formula	symmetry	system	theory	result	experimental value
rhombohedral silver gallium sulfide AgGaS₂	R3m	-	RPA@r2SCAN	energy relative to the P3m1 structure 29.52 meV/atom	-
L10 PtV	-	ε_biax = -2% in the (001) plane	hybrid DFT (HSE06)	volume 13.4 Å³ per atom	unstrained PtV (P4/mmm): volume = 14.08 Å³/atom (diffraction)
MgPt6Zn	Fm-3m	-	DFT (r2SCAN)	volume 15.0 Å³ per atom	-
tetragonal intermetallic Ag₂CuAuGa₈	I4/mmm	-	rev-vdW-DF2	formation energy -0.06 eV per atom	-
tetragonal sodium silver chloride NaAgCl₂	P4̄m2	-	DFT (LDA)	calculated band gap 2.15 eV	-
Sc4YN5	I4/m	-	LC-ωPBE	calculated smallest direct gap 6.545 eV	-
rhombohedral sodium titanium bismuth oxide NaTi₂BiO₆	R3	-	DFT (r2SCAN)	volume 11.7 Å³ per atom	-
orthorhombic intermetallic VZn₃	Cmcm	-	WC	magnetic moment 0.18 μB per atom	-